DFT results

r2SCAN+D3(BJ) gives Cu2CdGeSTe3 in Cm a volume of 25.7 Å³/atom.
DFT-PBEsol predicts that La3IrNi2Sn3 in P-62m has a volume of 21.8 Å³/atom.
DFT-r2SCAN gives β-ZrSi in Cmcm a volume of 17.6 Å³/atom. As measured, ZrSi (Cmcm) has a volume of 17.49 Å³/atom (diffraction).
PET-OMat-S (machine-learned potential) gives Y2Ni3InGe4 in P-4m2 a volume of 17.5 Å³/atom.
DFT-HSE06 gives FrPbBi in Imm2 a volume of 47.3 Å³/atom.
DFT-r2SCAN predicts that Hf4CuP in P4/mcc has a volume of 18.1 Å³/atom.
OFR2 predicts that Nb2Cr3C2 in C2/m has a volume of 10.9 Å³/atom.
DFT-PBEsol gives K2Na2PbO4 in C2/m a volume of 16.9 Å³/atom.
DFT-PBEsol predicts that LaPt3Sb in I4mm has a volume of 20.5 Å³/atom.
SevenNet-0 (machine-learned potential) gives BeCu2I4 in I-42m a volume of 30.2 Å³/atom.
rev-vdW-DF2 gives Hf2TeSH2Br2 in Pm a volume of 19.5 Å³/atom.
DFT-r2SCAN gives Ca3Zn9In2Ga in Fmm2 a volume of 20.1 Å³/atom.
DFT-PBEsol predicts that YAlNb2O8 in C2 has a volume of 10.7 Å³/atom.
DFT-r2SCAN predicts that Zr4CoPt in P4/mcc has a volume of 19.3 Å³/atom.
DFT-PBEsol predicts that Cd2Ta2O7 in C2/m has a volume of 15.5 Å³/atom. Experimentally, Cd2Ta2O7 (Fd-3m) has a volume of 12.71 Å³/atom (diffraction).
DFT-PBEsol gives NiCu3Al in Cm a volume of 11.8 Å³/atom.